In experiments on Co0.5Mn0.5B (alloy, Pnma), the saturation moment per atom is 0.4245 μB (VSM). According to PW91, B2CoMn (P21/m, no. 11) has a net spin moment of 0.45 μB/atom.

When ZrSiO4 (zircon, I41/amd) is measured, the formation enthalpy is -3.5161 eV/atom (298 K, drop solution calorimetry). According to DFT (LDA), zirconium silicate (P-421m, no. 113) (remark: doubtful: it includes the strain energy of another functional's geometry) has a formation energy per atom of -3.32 eV per atom.

In experiments on PbSe (Fm-3m), the smallest direct gap is 0.29 eV (rocksalt, 300 K, direct). At the DFT-HSE06 level, rock-salt lead selenide shows a theoretical minimum vertical band gap of 0.650 eV.

At the DFT-PBE level, ZrHf2MoSi8 (C222) (on the lattice of ZrTi2MoSi8) shows a DOS within ~0.4 eV of EF of 0.281 states/eV per atom.

At the MACE-MPA-0 (machine-learned potential) level, Sn3CO8 (C2) shows a modulus of rigidity (Hill average) of 41.77 GPa and a Hill-averaged Young's modulus of 109.8 GPa.

According to PBE0, CdScInO4 (R3m) (+3% uniaxial strain along [0001]) has a theoretical band gap of 3.14 eV.

When HfO2 (Pbca) is measured, a = 5.06, b = 10.017, c = 5.228 Å (diffraction, on the paper's own axes). When HfO2 (phase not stated) is measured, the density is 10.1 g/cm³. At the DFT-PBEsol level, orthorhombic-I hafnia shows a unit-cell parameter a of 5.135 Å, a unit-cell edge length b of 5.248 Å, a c of 10.07 Å, a density of 10.31 g cm⁻³, an average distance from each atom to its closest neighbor of 2.082 Å and a closest interatomic contact involving hafnium of 2.041 Å.

At the PET-OMat-S (machine-learned potential) level, ZnSnPSb (Pmm2) shows a modulus of rigidity (Hill average) of 25.56 GPa, a Hill-averaged Young's modulus of 65.24 GPa, a νH of 0.276, a polycrystalline longitudinal elastic wave velocity vl of 4.054 km s⁻¹, a speed of sound (shear waves, polycrystal) of 2.253 km s⁻¹ and a θD^el of 246.7 K.

At the RPBE level, GeTiZr (Cmcm, no. 63) ((001) biaxial strain, ε = +2.4%) shows an E_strain of 15.07 meV/atom and a mean in-plane normal stress in the tension-positive convention of 5.068 GPa.

Experiment gives ZnTiO3 (R-3) a band gap of 3.1 eV. At the DFT-PBE level, hexagonal zinc metatitanate shows a theoretical minimum vertical band gap of 3.159 eV.

At the DFT-PBEsol level, Ca3AsF3 (Pm-3m) shows a density of 2.774 g cm⁻³, an average distance from each atom to its closest neighbor of 2.662 Å, a unit-cell parameter a of 5.325 Å and an average F-site bond length (4 nearest neighbors) of 2.662 Å.

At the PET-OMat-S (machine-learned potential) level, CuNi2Pb (P3m1, no. 156) shows an elastic modulus C11 of 174.7 GPa, an elastic modulus C12 of 110.1 GPa, an elastic modulus C13 of 90.63 GPa, an elastic modulus C33 of 184.9 GPa and an elastic modulus C44 of 11.22 GPa.

At the DFT (LDA) level, CoHgO4Pd2 (C2/m, no. 12) shows a formation energy per atom of -0.74 eV per atom.

At the GFN1-xTB (tight binding) level, Mo2NbS8W (Imm2, no. 44) ((010) biaxial strain, ε = +0.5%) (remark: doubtful: it relaxed to a cell whose proportions differ from the given one's by over 8%) shows a DOS within ~0.4 eV of EF of 0.297 states/eV per atom, an E_strain of 0.610 meV/atom and a mean in-plane normal stress in the tension-positive convention of 0.898 GPa.

According to DFT-PBE, BiFeLaO6Sc (R3, no. 146) (+1.5% [0001] uniaxial strain) (remark: not the ground state) has a largest local spin magnetic moment μ_spin of 3.932 Bohr magnetons.

At the DFT-r2SCAN level, Cd2Se3Zn (I-4m2, no. 119) ((001) biaxial strain, ε = +3%) shows a hole effective mass (harmonic mean over directions) of 0.281 m_e, an E_strain of 7.188 meV/atom and a mean in-plane normal stress in the tension-positive convention of 1.440 GPa.

At the PET-OMat-S (machine-learned potential) level, GeNiPt3Si3 (Pm, no. 6) (at 5 GPa) shows a mean atomic volume of 14.5 A^3/atom.

According to DFT-PBE, Li16N8Nb2O (R-3, no. 148) (+1.6% biaxial strain parallel to (0001), zero out-of-plane strain) (remark: doubtful) has a hole effective mass (harmonic mean over directions) of 2.901 m_e.

According to DFT-PBE, As7Ni12Tm2 (P-6, no. 174) has a mean atomic volume of 13.7 A^3/atom.

At the PBE+D3 level, Li2N2Sn (P-3m1, no. 164) (+1% [0001] uniaxial strain) shows an E_strain of 0.560 meV/atom and a uniaxial stress (tension positive) of 1.696 GPa.

According to DFT-PBEsol, TaWMo2C4 (P-6m2) has a DOS within ~0.2 eV of EF of 0.304 states/eV per atom.

According to DFT-PBE, ZrTiSiGe (Pmm2) has a formation energy per atom of -0.52 eV per atom.

According to r2SCAN+rVV10, Sr2ZrPbO6 (P4mm) has a mean atomic volume of 14.6 A^3/atom.

According to DFT-PBEsol, Co2Ni3Si10 (I4/mmm, no. 139) has a DOS within ~0.4 eV of EF of 0.206 states/eV per atom.

At the rSCAN level, Ti3Al5 (Pmmm) (+3% biaxial strain in the (001) plane, other dimensions held) shows a theoretical band gap of 0.00 eV.

According to DFT-PBEsol, C2HfSi (P3m1, no. 156) has a mean atomic volume of 13.1 A^3/atom.

As measured, unstrained AgInO2 (3-layer polytype, R-3m) has a smallest direct gap of 3.0 eV (powder, diffuse reflectance). According to DFT (LDA), 2H-silver indium oxide (P63/mmc, no. 194) ((0001) biaxial strain, ε = -2%) has a theoretical minimum vertical band gap of 0.800 eV.

According to SevenNet-l3i5 (machine-learned potential), BC2Li2 (I4/mmm, no. 139) has a compression modulus of 88 GPa.

According to MACE-MPA-0 (machine-learned potential), zinc-blende Si0.5Ge0.5 ((001) biaxial strain, ε = -0.5%) has an E_strain of 0.400 meV/atom and a mean in-plane normal stress in the tension-positive convention of -0.594 GPa.

As measured, GaP (F-43m) has a density of 4.13 g/cm³ (theoretical density). At the rev-vdW-DF2 level, gallium phosphide (P-6m2, no. 187) shows a density of 3.588 g cm⁻³, an average distance from each atom to its closest neighbor of 2.265 Å, a unit-cell parameter a of 3.922 Å, a c of 6.995 Å and an average Ga-site bond length (3 nearest neighbors) of 2.265 Å.

At the DFT-PBEsol level, Co2Cu (I4/mcm, no. 140) shows a DOS within ~0.2 eV of EF of 1.116 states/eV per atom, a spin polarization ratio near the Fermi energy of -70.46 % and a largest local spin magnetic moment μ_spin of 1.647 Bohr magnetons.

According to PBE+D3(BJ), S4TaW (P-3m1, no. 164) has a density of 7.535 g cm⁻³, an average distance from each atom to its closest neighbor of 2.436 Å, a unit-cell parameter a of 3.227 Å, a c of 24.09 Å and an average Ta-site bond length (6 nearest neighbors) of 2.450 Å.